DFT results

[PET-OMat-S (machine-learned potential)] Zr2Ir2Al3Ga [Cm], +2% biaxial strain in the (010) plane: cell volume per atom = 17.4 Å³ per atom
[CHGNet 0.3.0 (machine-learned potential)] infinite-layer NiNdO2: cell volume per atom = 12.6 Å³ per atom [expt.: volume = 12.61 Å³/atom (diffraction)]
[DFT (PBEsol)] CsRbK2Cl4 [P2/m]: cell volume per atom = 34.2 Å³ per atom
[r²SCAN+D3(BJ)] C2H4As4 [Cc, #9]: cell volume per atom = 15.7 Å³ per atom
[SevenNet-0 (machine-learned potential)] AlK2F6 [P-3m1, #164], at 15 GPa: cell volume per atom = 11.5 Å³ per atom
[DFT (PBEsol)] Bi2AgF8 [C2/m, #12], at 5 GPa: cell volume per atom = 12.5 Å³ per atom
[DFT (LDA)] Mg3La2O6 [R3m]: cell volume per atom = 15.0 Å³ per atom
[SevenNet-0 (machine-learned potential)] CrAs [I41md]: cell volume per atom = 16.1 Å³ per atom [expt.: CrAs (Pnma): volume = 15.57 Å³/atom (diffraction)]
[DFT (r2SCAN)] Au2CaBaAs2 [P-3m1, #164]: cell volume per atom = 24.8 Å³ per atom
[DFT (PBEsol)] TiNb11 [Immm], at 8 GPa: cell volume per atom = 16.7 Å³ per atom
[hybrid DFT (HSE06)] SnCdLi2 [F-43m, #216]: cell volume per atom = 19.3 Å³ per atom
[PET-OMAD-S (machine-learned potential)] B2Sb3N4P [I-4m2, #119]: cell volume per atom = 13.4 Å³ per atom
[DFT (PBEsol)] In3NAs2 [P3m1, #156]: cell volume per atom = 23.6 Å³ per atom
[PET-OMat-S (machine-learned potential)] TaNbCo3Ni3 [Amm2]: cell volume per atom = 12.1 Å³ per atom
[TM] NbLaB4 [P6/mmm, #191]: cell volume per atom = 11.0 Å³ per atom
[DFT (PBEsol)] Ga2Al2BP5 [R3m, #160], ordered R3m structure with 29% unlike-atom pairs: cell volume per atom = 18.5 Å³ per atom
[PET-OMat-S (machine-learned potential)] Ga4AlNP4 [R3m, #160]: cell volume per atom = 18.7 Å³ per atom
[DFT (r2SCAN)] Ga4NAs3 [Pmm2, #25]: cell volume per atom = 19.5 Å³ per atom
[SevenNet-l3i5 (machine-learned potential)] AgPt2CoAl4 [Cmmm] (remark: doubtful: it relaxed to a cell whose proportions differ from the given one's by over 8%): cell volume per atom = 14.4 Å³ per atom
[DFT (PBEsol)] VK3Te4 [I-43m, #217]: cell volume per atom = 36.1 Å³ per atom
[DFT (LDA)] CaAs [Fm-3m, #225]: cell volume per atom = 25.0 Å³ per atom [expt.: CaAs (P-62m): volume = 26.39 Å³/atom (diffraction)]
[DFT (r2SCAN)] AlIn5N3Sb3 [Amm2, #38]: cell volume per atom = 20.9 Å³ per atom
[DFT (r2SCAN)] Ba2Sr2Se3Te [Pmmm], -2% biaxial strain in the (001) plane: cell volume per atom = 34.9 Å³ per atom
[PET-MAD-S 1.6 (machine-learned potential)] TlInF6 [R-3, #148]: cell volume per atom = 15.0 Å³ per atom